First-principles data

HfZrSe2Te2, sheet
functional: AM05
heat of formation: -1.11 eV per atom

Cu2AgNi in #160, uniaxial [0001] strain of -2%
functional: MACE-MPA-0 (machine-learned potential)
atomic volume: 13.2 Å3/atom

Ga5P3As2 in #160
functional: r2SCAN
hole effective mass (harmonic mean over directions): 0.203 mₑ

GaAl2Sb3 in Imm2, +1% uniaxial strain along [010]
functional: PBE
hole effective mass (harmonic mean over directions): 0.104 mₑ
energy difference ΔE with respect to the unstrained lattice: 0.696 meV atom⁻¹
σ_uniaxial (tensile > 0): 0.746 GPa

Bi2AlTlHf in #115
functional: PBEsol
remark: without LO-TO splitting
highest-frequency Γ mode without LO–TO splitting: 256 cm⁻¹

Sn4S5Se3 in #8, Cm configuration, 54% heteroatomic pairs
functional: LDA
computed VBM–CBM gap: 0.48 eV
observed: SnS1.25Se0.75 (alloy, P-3m1): optical gap = 1.71 eV (300 K, piezoreflectance)

VWO5 in Pmn21, spins alternating (001) planes
functional: PBE
atomic volume: 13.2 Å3/atom

GaAl3As4 in #156
functional: PBEsol
bulk modulus B: 72 GPa